PET-OMAD-S (machine-learned potential) run on Rb2K2AuBr2Cl (space group P2/m), +1.2% isotropic strain within the (001) plane finished: strain-induced change in total energy = 0.601 meV atom⁻¹, mean in-plane normal stress in the tension-positive convention = 0.216 GPa
r2SCAN-L run on TaTi5Pt2 (space group P-4m2) finished: DOS within ~0.2 eV of EF = 0.959 states/eV per atom
r2SCAN+rVV10 run on Ni3Fe (space group I4/mmm) finished: average volume per atom = 11 Å³ per atom [experiment: Ni3Fe (Pm-3m): volume = 11.14 Å³/atom (diffraction)]
r²SCAN run on Sc4NbP5 (space group Immm) finished: average volume per atom = 18 Å³ per atom
MEAM (force field) run on WNi7 (space group Fm-3m), +0.8% uniaxial strain along [111] finished: strain-induced change in total energy = 0.866 meV atom⁻¹, uniaxial stress σ (positive in tension) = 3.027 GPa
optPBE-vdW run on Ca2AgBiSe4 (space group P2/m) finished: average volume per atom = 27 Å³ per atom
r2SCANh run on HgMg7S6Se2 (space group P3m1) finished: calculated bandgap energy = 2.4 eV
LDA run on Au2InSn (space group P4/mmm) finished: DOS within ~0.2 eV of EF = 0.398 states/eV per atom
r²SCAN run on Mn2AuCuN (space group P4/mmm) finished: magnetization M = 0.0 μ_B/atom
r²SCAN run on Hg2SnS2Te (space group I4/mmm), at 4.5 GPa finished: volume strain εV = -7.018 %
MACE-MPA-0 (machine-learned potential) run on CoPd2PtTe6 (space group R-3) finished: Hill shear modulus = 21.07 GPa, E_Hill = 57.24 GPa, C11 = 112.3 GPa, C12 = 63.88 GPa, C13 = 46.38 GPa, C33 = 82.29 GPa
LDA run on PbS (space group Cmcm), at 2 GPa finished: calculated bandgap energy = 0.8 eV [experiment: PbS (Fm-3m) at ambient pressure: band gap = 0.42 eV (300 K)]
rVV10 run on V5Te2 (space group I4/mmm) finished: lowest zone-center optical phonon frequency (negative if imaginary) = 28.86 cm⁻¹
BEEF-vdW run on TlSe-type In0.5Ga0.5Se (space group I4/mcm), +2.4% [110] uniaxial strain finished: strain-induced change in total energy = 1.274 meV atom⁻¹, uniaxial stress σ (positive in tension) = 0.647 GPa
optB88-vdW run on CaPbSeS (space group P4mm) finished: average volume per atom = 27 Å³ per atom
B1WC run on C8H12P4 (space group P-1), at 1.5 GPa finished: calculated smallest direct gap = 2.949 eV